## half-Heusler HfRhBi
DFT (r2SCAN) results
density: 12.58 g/cm³
mean distance to the nearest neighbour: 2.760 Å
lattice constant a: 6.374 Å
mean distance from the Rh site to its 8 nearest neighbours: 2.760 Å

## AuLiCu<sub>2</sub> (P4/mmm)
HISS results
elastic Debye temperature: 263.3 K

## GeAs<sub>2</sub>Te<sub>4</sub> (R-3m)
hybrid DFT (HSE06) results
calculated smallest direct gap: 0.524 eV

## SrVNO<sub>2</sub> (Ima2)
PET-OMAD-S (machine-learned potential) results
bulk modulus: 117 GPa

## ZnSnCl<sub>6</sub> (R-3)
HSE06+BSE results
binding energy of the lowest direct exciton: 0.525 eV
energy of the lowest bright exciton: 2.628 eV
refractive index at 589 nm with excitons: 2.240

## AlTaO<sub>4</sub> (Cmmm)
MACE-MPA-0+D3(BJ) (machine-learned potential) results
volume: 10.4 Å³ per atom
experimental value: AlTaO4 (C2/m): volume = 11.73 Å³/atom (diffraction)

## Sr<sub>2</sub>In<sub>2</sub>O<sub>5</sub> (I-42m)
DFT-LDA results
hole mass (harmonic mean over directions): 1.913 m_e

## K2NiF4-type Ca<sub>2</sub>SiO<sub>4</sub> (I4/mmm)
r²SCAN+D4 results
volume: 10.5 Å³ per atom
experimental value: Ca2SiO4 (P21/c): volume = 12.38 Å³/atom (diffraction)

## Ca3Pd6SnPb2 (Immm)
DFT (r2SCAN) results
volume: 19.7 Å³ per atom

## PdGe<sub>2</sub>TeS<sub>4</sub>Se (P1)
rVV10 results
lowest optical phonon at the zone centre (negative if imaginary): 73.44 cm⁻¹

## ordered Ga<sub>0.5</sub>Al<sub>0.5</sub>BN<sub>2</sub> (Amm2), under biaxial strain of -2.25% in the (001) plane
DFT (r2SCAN) results
lattice constant a: 2.749 Å
lattice constant b: 5.494 Å
lattice constant c: 8.466 Å
density: 4.528 g/cm³
mean distance to the nearest neighbour: 1.677 Å
shortest distance from Ga to its first shell of neighbours: 1.876 Å

## MoRu (P4/nmm)
LAK results
volume: 15.7 Å³ per atom